Computed values

crystal, symmetry, system, theory, remark, result, experiment
tongbaite (C2Cr3), -, -, DFT-LDA, -, modulus of elasticity in shear (isotropic) 193 GPa; Young's modulus (isotropic average) 494 GPa; isotropic Poisson's ratio 0.278; stiffness matrix element C11 561 GPa; stiffness matrix element C12 257 GPa; stiffness matrix element C13 267 GPa, "shear modulus 182 GPa (polycrystal, ultrasonic interferometry), Young's modulus 400 GPa (orthorhombic, approximate value), Poisson's ratio 0.28"
CdSe4SnTl2, "I-42m, No. 121", -, r2SCAN meta-GGA, -, formation energy from the elements -0.57 eV/atom, -
CsHgSe3Y, "Cmcm, No. 63", r2SCAN+rVV10 optimized structure, G0W0@PBE, -, calculated min. direct gap 2.58 eV, "band gap 2.54 eV (orthorhombic, single crystal, (001) face, measured on (001) crystal face)"
transjordanite (Ni2P), -, -, r2SCAN0, -, formation energy from the elements -0.44 eV/atom, formation enthalpy -44.17 kcal/mol (298 K)
stolzite (O4PbW), -, -, HSE06+D3, D3 may have made this false, K0 74 GPa, "bulk modulus 64 GPa (scheelite, 298 K, isothermal, K' fixed at 4, high-pressure X-ray diffraction)"
c-N4Zr3, "I-43d, No. 220", -, PBE0, -, formation energy from the elements -1.64 eV/atom, -
CrGe2LiO6, "P2_1/c, No. 14", -, MS2, -, modulus of elasticity in shear (isotropic) 60.4 GPa; Young's modulus (isotropic average) 153 GPa; isotropic Poisson's ratio 0.264; stiffness matrix element C11 198 GPa; stiffness matrix element C12 85.9 GPa; stiffness matrix element C13 69.4 GPa, -
chalcopyrite P2SnZn, -, -, BLYP, -, stiffness matrix element C33 89.4 GPa; stiffness matrix element C44 46.9 GPa; stiffness matrix element C66 46.6 GPa, -
YAP (AlO3Y), -, -, LAK, -, K0 207 GPa, "bulk modulus 192 GPa (GdFeO3-type perovskite, isothermal, from high-pressure compression)"
CaMn2O4 marokite, -, -, vdW-DF-cx, -, longitudinal elastic wave velocity 6.71 km/s; speed of sound (shear) 3.89 km/s; Debye temperature 579 K, -
S3Th2, "Pnma, No. 62", -, BLYP, -, net magnetization 0.00 μB/atom, -
tetragonal Si2W, "I4/mmm, No. 139", -, PBE0, -, cell parameter a 3.204 Å; c lattice constant 7.798 Å, a = 3.21 Å (MoSi2 type)